Computed values

As measured, Y2Mo4O15 (P21/c) has a volume of 15.79 Å³/atom (293 K, diffraction). At the rVV10 level, yttrium molybdenum oxide (Y2Mo4O15) (No. 14) shows a cell volume per atom of 16.2 Å³ per atom.
Experimentally, RbCl (Fm-3m) has a bulk modulus of 16.2 GPa (304 K). According to BEEF-vdW, rock-salt rubidium chloride (No. 225) has a bulk elastic modulus of 14 GPa.
In experiments on CuH (P63mc), the volume is 8.36 Å³/atom (diffraction). According to revTPSS, wurtzite copper hydride has a cell volume per atom of 7.8 Å³ per atom.
In experiments on PbSe (Fm-3m), the zone-centre TO phonon is 5.5 meV (rock-salt). At the r2SCANh level, clausthalite (lead selenide) shows a frequency of the q = 0 transverse optical mode of 21.8 cm^-1.
At the r2SCAN0 level, cubic rubidium hexabromotellurate shows a computed minimum direct band gap of 3.63 eV.
According to PBE, Co2B (I4/mcm) has a formation energy of -0.24 eV atom⁻¹.
At the HSE06+D3 level, calcite-type cadmium carbonate shows a computed minimum direct band gap of 5.69 eV.
Experiment gives InBa3S4Cl (I4/mcm) a = 8.361, c = 14.381 Å (296 K, diffraction). According to r²SCAN, InBa3S4Cl (No. 140) has a lattice parameter c of 14.495 Å.
Experiment gives In2O3 (Ia-3) a cohesive energy of 4.46 eV per atom (heats of formation). At the r2SCAN+rVV10 level, bixbyite indium oxide (No. 206) shows a cohesive energy E_coh of 4.68 eV atom⁻¹.
Experiment gives Pb2CsBr5 (I4/mcm) a bulk modulus of 11.5 GPa (tetragonal layered, high-pressure diffraction). According to r2SCAN+rVV10, Reuss's bound at 300 K, tetragonal Pb2CsBr5 has a bulk elastic modulus of 13 GPa.
According to HSE06, CrP4 (C2/c) has a computed band gap of 0.99 eV.
As measured, CsSCN (Pnma) has a volume of 26.31 Å³/atom (diffraction). At the revPBE+D3 level, CsSCN (cesium thiocyanate) (No. 62) shows a cell volume per atom of 27.7 Å³ per atom.